{"formula": "TiRu", "sg": "R-3m", "xc": "DFT-PBEsol", "average volume per atom [Å³ per atom]": 14.1, "experiment": "TiRu (Pm-3m): volume 14.47 Å³/atom (diffraction)"}
{"formula": "Ag", "sg": "Fm-3m", "case": "at 3 GPa", "xc": "PET-OMAD-S (machine-learned potential)", "average volume per atom [Å³ per atom]": 16.2, "experiment": "Ag (Fm-3m) at ambient pressure: volume 17.06 Å³/atom (diffraction)"}
{"formula": "RhRu", "sg": "P3m1", "xc": "DFT (LDA)", "average volume per atom [Å³ per atom]": 13.2}
{"formula": "TaWSi", "sg": "No. 156", "xc": "PET-MAD-S 1.6 (machine-learned potential)", "average volume per atom [Å³ per atom]": 16.4}
{"formula": "Mg4PbSi", "sg": "No. 123", "xc": "DFT-PBEsol", "average volume per atom [Å³ per atom]": 23.6}
{"formula": "cubic antiperovskite K3IO", "xc": "PET-MAD-S 1.6 (machine-learned potential)", "average volume per atom [Å³ per atom]": 29.6, "experiment": "volume 29.49 Å³/atom (diffraction)"}
{"formula": "C54 TiSi2", "case": "+1.5% uniaxial deformation along [010]", "xc": "MACE-MPA-0 (machine-learned potential)", "average volume per atom [Å³ per atom]": 14.2, "experiment": "unstrained TiSi2 (Fddd): volume 14.14 Å³/atom (diffraction)"}
{"formula": "CaLa", "sg": "No. 123", "xc": "DFT (LDA)", "average volume per atom [Å³ per atom]": 35.0}